DFT results

| Compound | Symmetry | System | expt. | Functional | Remark | Highest phonon wavenumber at q = 0 (without LO–TO splitting) [cm⁻¹] |
|---|---|---|---|---|---|---|
| MgBi2HfO6 | R3 | +1.5% shear strain between [11-20] and [0001] | - | DFT (r2SCAN) | without LO-TO splitting | 696 |
| CsCl-type CoSi | Pm-3m, #221 | uniaxially strained by +0.5% along [001] | unstrained CoSi (B20 cubic, P213): highest zone-centre phonon = 423.4 cm⁻¹ (single crystal, 40 K, inelastic neutron scattering) | DFT (PBEsol) | without LO-TO splitting | 286 |
| ordered K3AuI0.5Br1.5 | C2, #5 | - | - | DFT (r2SCAN) | without LO-TO splitting | 140 |
| N2SiZn | R-3m, #166 | - | - | DFT (PBEsol) | without LO-TO splitting | 723 |
| ScRhTe | F-43m | +0.75% biaxial strain in the (001) plane | - | DFT (r2SCAN) | without LO-TO splitting | 226 |
| Al2Ga3N2P3 | I-4m2, #119 | - | - | PET-MAD-S 1.6 (machine-learned potential) | without LO-TO splitting | 592 |
| AsGeTa | I4mm, #107 | - | - | DFT (r2SCAN) | without LO-TO splitting | 237 |
| Mg3Au2Cu | Cmmm | - | - | HSEsol | without LO-TO splitting | 283 |
| MgWO4 | C2/c | - | MgWO4 (wolframite, P2/c): highest zone-centre phonon = 916.8 cm⁻¹ (single crystal, Raman scattering) | rVV10 | without LO-TO splitting | 897 |
| orthorhombic GaLaO3 | Pnma, #62 | ε_biax = +0.75% in the (001) plane | - | DFT (r2SCAN) | without LO-TO splitting | 696 |
| Ga2Zr | P6/mmm, #191 | shear strain of +1.5% between the [0001] and [11-20] directions | - | DFT (LDA) | without LO-TO splitting | 310 |
| Ge4MnTi7 | C2/m, #12 | - | - | PET-OMAD-S (machine-learned potential) | without LO-TO splitting | 368 |